DFT results

compound & symmetry & system & functional & remark & highest zone-center phonon [cm-1] & experimental value \\
\hline
orthorhombic Cu2 Se3 Si1 & #36 & - & r2SCAN & without LO-TO splitting & 430 & - \\
tetragonal Mg2 Sn2 Sr1 & #139 & uniaxially strained by +1.2% along [110] & PBEsol & without LO-TO splitting & 246 & - \\
tetragonal Hf1 Pd2 & #139 & - & HSE06 & without LO-TO splitting & 191 & - \\
monoclinic Mg1 Nb2 O6 & #12 & - & SevenNet-0 (machine-learned potential) & without LO-TO splitting & 834 & Mg1 Nb2 O6 (Pbcn): highest zone-centre phonon 906.8 cm⁻¹ (powder, doped, Raman) \\
tetragonal ordered Ga$_{0.25}$Al$_{0.75}$Bi & #115 & - & r2SCAN & without LO-TO splitting & 311 & - \\
tetragonal Ba1 Be2 N2 & #140 & - & PBEsol & without LO-TO splitting & 1011 & - \\
15R-ZnS & - & (0001) in-plane biaxial strain of +1.5% & PBEsol & without LO-TO splitting & 332 & unstrained ZnS (F-43m): highest zone-centre phonon 278 cm⁻¹ (at 16 K, by Raman scattering) \\
orthorhombic Cd1 Na2 Pb1 S2 Se2 & #42 & - & PBEsol & without LO-TO splitting & 285 & - \\
Ti3S3Se2Te & R3 & on the lattice of Hf3S3Se2Te & HSE06+D3(BJ) & without LO-TO splitting & 329 & - \\
MgHf3N4 & Pm-3m & +2.4% shear strain between [001] and [110] & PBEsol & without LO-TO splitting & 547 & - \\
YNi3Ga2 & Cmmm & - & PET-OMat-S (machine-learned potential) & without LO-TO splitting & 295 & - \\
orthorhombic Co1 Mg1 Zr1 & #63 & at a pressure of 9 GPa & EAM (force field) & doubtful: it relaxed to a cell whose proportions differ from the given one's by over 8%; without LO-TO splitting & 401 & - \\
cubic Cr1 Pt3 & #221 & fixed CrAu$_3$ cell & rVV10 & without LO-TO splitting & 121 & - \\
orthorhombic Hg3 S2 Te2 Zn1 & #25 & (001) in-plane biaxial strain of +2.4% & PET-OMat-S+D3(BJ) (machine-learned potential) & without LO-TO splitting & 238 & - \\
HfAlS & P4/nmm & - & PBEsol & without LO-TO splitting & 451 & - \\
rhombohedral Hg1 Pb1 S4 Zn2 & #160 & fixed CdHgZn$_2$S$_4$ cell & HSE06 & without LO-TO splitting & 366 & - \\